Computed values

compound	symmetry	system	experimental value	theory	remark	result
hcp yttrium (10$\bar{1}$1)	P6$_{3}$/mmc, No. 194	d$_{slab}$ = 13.6 Å	bulk Y (α, P63/mmc): band gap 0 eV (a metal, no gap)	WC	-	theoretical band-gap energy 0.0 eV
lithium bismuthate	R$\bar{3}$c, No. 167	-	-	WC	-	cell volume per atom 12 Å^3/atom
wurtzite zinc monosulfide (10$\bar{1}$0)	P6$_{3}$mc, No. 186	d$_{slab}$ = 6.7 Å	-	PBE	-	surface formation energy 0.4 J m⁻²
CoNiAs$_{2}$	P$\bar{3}$m1, No. 164	-	-	PBE	-	unit-cell parameter a 3.616 Å; cell length c 5.021 Å; crystal density 7.809 g/cm3; average nearest-neighbour interatomic distance 2.424 Å; shortest interatomic distance d$_{min}$ 2.411 Å
Sb4SeTe5	P-1	neutral Te vacancy (site 1 of 3), 30-atom cell, from the pure elements	-	r2SCAN+D3(BJ)	-	formation enthalpy 1.5 eV
Ge$_{5}$C	P$\bar{1}$, No. 2	neutral $\mathrm{V_{Ge}}$ defect (site 4 of 5), 24-atom cell, Ge-rich growth conditions	-	WC	doubtful: it includes the strain energy of another functional's geometry	formation enthalpy 1.5 eV
InGaAlAs$_{3}$ (11$\bar{2}$0)	P3m1, No. 156	d$_{slab}$ = 4.1 Å	-	HSE06@PBE	-	theoretical band-gap energy 2.4 eV
2H-aluminium nitride (10$\bar{1}$0)	-	d$_{slab}$ = 13.6 Å	AlN (wurtzite, P63mc): electron affinity 1.9 eV (298 K)	PBE	-	electron affinity 3.0 eV
Na$_{5}$SrCaP$_{3}$ (100)	I$\bar{4}$m2, No. 119	d$_{slab}$ = 9.9 Å	-	PBE	doubtful: the gap is so narrow that the bands may be crossed or inverted	theoretical minimum direct energy gap 0.287 eV
SnSiO4	Pmn21	(100) surface, 8.9 Å film	-	HSE06@PBE	-	ionization potential 7.8 eV
GeSi2	P-3m1	(11-20) surface, 5.8 Å film, hydrogen-capped	-	HSE06@PBE	-	ionization potential 5.2 eV
zinc silicon nitride	R3m, No. 160	-	-	PBE	-	harmonic mean of the directional hole effective masses 0.532 m_e; VRH shear modulus G 90.27 GPa; VRH Young's modulus 229.6 GPa; second-order elastic constant C$_{11}$ 313.4 GPa; second-order elastic constant C$_{12}$ 109.8 GPa
ordered GeS$_{0.5}$Te$_{0.5}$ (010)	Cm, No. 8	d$_{slab}$ = 16.1 Å	-	PBE	-	surface formation energy 0.2 J m⁻²
WPb$_{2}$ (0001)	P6$_{2}$22, No. 180	d$_{slab}$ = 12.7 Å	-	PBE	-	average nearest-neighbour interatomic distance 2.891 Å; film thickness (nucleus to nucleus) 10.72 Å; shortest interatomic distance d$_{min}$ 2.716 Å
SrLa (11$\bar{2}$0)	P$\bar{6}$m2, No. 187	d$_{slab}$ = 7.7 Å	-	PBEsol	-	density of states N(E) averaged over approximately E$_{F}$ ± 0.2 eV 1.884 states/eV per atom
α-trisilicon tetranitride	-	-	formation enthalpy -828.7 kJ/mol (powder, 298.15 K, fluorine combustion calorimetry)	PET-OMat-S (machine-learned potential)	-	enthalpy of formation -1.2 eV per atom
GaAl$_{2}$As$_{3}$	-	thin film exposing the (100) face, ≈8-Å-thick layer, film plane {110} in the underlying cubic frame, outermost As exchanged for P	-	PBE	-	ionization potential 5.4 eV
Hf2CSi	Pmn21	Bi substituting for Si, 1 in 8	-	r²SCAN	doubtful: it includes the strain energy of another functional's geometry	energy of substitution 0.6 eV
AuCu$_{2}$AsSe$_{4}$	P$\bar{4}$2m, No. 111	-	-	PBE+D4	-	enthalpy of formation 0.0 eV per atom
InGaP2	Cm	-	-	r²SCAN	-	cell volume per atom 23 Å^3/atom
ScInN2	Pm	neutral Sc vacancy (site 2 of 3), 24-atom cell	-	r²SCAN	-	net spin magnetisation per cell 2.976 μ_B; highest spin moment of any atom 0.337 μ_B
TaSnSe$_{4}$	P2/m, No. 10	2D sheet, 2-layer slab	-	PBE+D3(BJ)	-	work function Φ 5.4 eV
ordered PdGe$_{0.5}$Si$_{0.5}$ (010)	P2$_{1}$/m, No. 11	d$_{slab}$ = 6.9 Å	-	PBEsol	-	density of states N(E) averaged over approximately E$_{F}$ ± 0.2 eV 0.356 states/eV per atom
Na3As-type trisodium antimonide (0001)	-	d$_{slab}$ = 14.2 Å	Na3Sb (hexagonal, P63/mmc): electron affinity 2.5 eV (n-type)	revPBE	-	electron affinity 2.0 eV
β-gallium monoselenide	-	2D sheet, 3-layer slab	GaSe (P-6m2): ionisation energy 5.4 eV (ultraviolet photoemission in ultrahigh vacuum)	PBE+D3(BJ)	-	ionization potential 5.3 eV
HfZrSe4	I-4m2	(100) surface, 7.9 Å film	-	PBEsol	-	average nearest-neighbour interatomic distance 2.547 Å; film thickness (nucleus to nucleus) 6.392 Å; shortest interatomic distance d$_{min}$ 2.473 Å
low cristobalite (silicon(IV) oxide)	-	-	SiO2 (amorphous, fused silica): band gap 9.0 eV (298 K)	HSE06@PBE	-	theoretical band-gap energy 7.4 eV
Pd3Ni5	Pm	-	-	optB88-vdW	doubtful: it includes the strain energy of another functional's geometry	enthalpy of formation 0.1 eV per atom
ordered Ba$_{0.25}$Ca$_{0.75}$ZrO$_{3}$	P$\bar{4}$2m, No. 111	-	-	LDA	-	cell volume per atom 13 Å^3/atom
wurtzite SiGe	P63mc	(11-20) surface, 9.9 Å film, hydrogen-capped	-	MS2	-	ionization potential 4.9 eV
ZrSiC2	P63mc	-	-	r²SCAN	-	unit-cell parameter a 3.307 Å; cell length c 11.25 Å; crystal density 4.466 g/cm3; average nearest-neighbour interatomic distance 1.974 Å; shortest interatomic distance d$_{min}$ 1.892 Å
ordered Ge$_{0.5}$Si$_{0.5}$O$_{2}$ (001)	P2$_{1}$, No. 4	d$_{slab}$ = 14.1 Å	-	HSE06@PBE	-	theoretical band-gap energy 4.8 eV